Calculated properties

1. zinc chromium fluoride ZnCrF5 (C2/c): PBE+U unit cell dimension a 8.413 Å, b-axis length 6.544 Å, c lattice constant 7.608 Å, ∠(a, c) of the conventional cell 116.5 °
2. TiCrCo4 (F-43m), -2.25% biaxial strain in the (001) plane: PBEsol calculated energy gap 0.00 eV
3. manganese cobalt vanadium oxide MnCoV4O12 (C2): PBE+U formation energy -2.23 eV/atom
4. thallium gallium arsenide TlGa2As3 (I-4m2): PET-OMat-S (machine-learned potential) bulk modulus 53 GPa
5. Ga2AlBP4 (Pm), -3% biaxial strain in the (001) plane: RPBE calculated energy gap 0.36 eV
6. WTiSSe3 (P3m1), -1.5% isotropic strain within the (0001) plane: GFN1-xTB (tight binding) average volume per atom 17.8 Å³/atom
7. Ta6CAsN4 (Pm): r2SCAN density of states N(E) averaged over approximately EF ± 0.4 eV 0.192 states/eV per atom
8. ZnGeN2 (P3m1), fixed ZnSiN2 cell: CHGNet 0.3.0 (machine-learned potential) C44 17.68 GPa, ν (Hill average) 0.442, polycrystalline longitudinal sound velocity 6.492 km s⁻¹, transverse elastic wave velocity in the polycrystal 2.101 km s⁻¹, Debye temperature from elastic constants 322.1 K
9. NaHZr2O5 (Cm): PBE (remark: doubtful: it includes the strain energy of another functional's geometry) formation energy -2.62 eV/atom
10. YInBN3 (C2/m): r2SCAN density of states N(E) averaged over approximately EF ± 0.4 eV 0.036 states/eV per atom
11. tantalum vanadium oxide Ta3VO10 (Pm): PBEsol average volume per atom 13.4 Å³/atom
12. barium copper oxide BaCu3O4 (Cmmm), +3% isotropic strain within the (001) plane: PET-OMat-S (machine-learned potential) average volume per atom 16.0 Å³/atom [measured: unstrained BaCu3O4 (Cmmm): volume 14.80 Å³/atom (diffraction)]
13. InAlPSb (Pm): LDA average volume per atom 26.5 Å³/atom
14. intermetallic FeNi3 (P4/mmm): PBEsol density 9.114 g/cc, mean NN distance 2.456 Å, unit cell dimension a 2.456 Å, c lattice constant 7.005 Å, ⟨d⟩ from the Ni site to its 12 NNs 2.462 Å
15. GeSc2Se2Te2, ultrathin sheet, biaxially strained in plane by +1%: r2SCAN calculated energy gap 0.00 eV
16. Sr2HfZrO6 (P4/mmm): AM05 electron band mass 0.49 m0
17. Ga4Sb3Bi (P-4m2): PBE+D3(BJ) calculated energy gap 0.00 eV
18. MgGa2GeN4 (Pmm2): PET-MAD-S 1.6 (machine-learned potential) formation energy -0.64 eV/atom
19. Hf4CN3 (Cmmm), +0.5% isotropic strain within the (001) plane: r2SCAN density of states N(E) averaged over approximately EF ± 0.2 eV 0.263 states/eV per atom
20. MnP-type CrP (Pnma): LDA density of states N(E) averaged over approximately EF ± 0.2 eV 0.792 states/eV per atom
21. strontium zirconium tin oxide Sr2ZrSnO6 (I4/m): HSE06@PBE calculated energy gap 6.04 eV
22. Al2SbAs (P-4m2): PET-MAD-S 1.6 (machine-learned potential) formation energy -0.40 eV/atom
23. Tl2In2IClBr2 (P4mm): PBE electron band mass 0.20 m0
24. InBiGaAlSb4 (Aem2), -3% isotropic strain within the (100) plane: r2SCAN average volume per atom 33.4 Å³/atom